We ran r2SCAN+D3(BJ) on orthorhombic Lu3MgO (space group #47) and found that its mean atomic volume is 20.9 Å³ per atom.

In the lab, AgSb2F12 (P-1) shows a volume of 14.65 Å³/atom (diffraction). We ran BEEF-vdW on AgSb2F12 (space group P-1) and found that its mean atomic volume is 15.7 Å³ per atom.

In experiments on unstrained InTe (Fm-3m), the volume is 29.22 Å³/atom (diffraction). When InTe (space group Fm-3m) (-1% uniaxial strain along [111]) is calculated with CHGNet 0.3.0 (machine-learned potential), the mean atomic volume is 31.1 Å³ per atom.

When trigonal Si6GeC5 (space group #157) is calculated with DFT-LDA, the mean atomic volume is 11.4 Å³ per atom.

We ran DFT (PBEsol) on cubic Pd3Ge (space group #221) and found that its mean atomic volume is 14.5 Å³ per atom.

We ran PET-OMat-S (machine-learned potential) on BaYZn4 (space group C2/m) and found that its mean atomic volume is 24.2 Å³ per atom.

We ran r2SCAN meta-GGA on monoclinic Ge7C (space group #8) and found that its mean atomic volume is 19.8 Å³ per atom.

When orthorhombic Sc4AsSb3 (space group #65) is calculated with HSE06 hybrid DFT, the mean atomic volume is 24.0 Å³ per atom.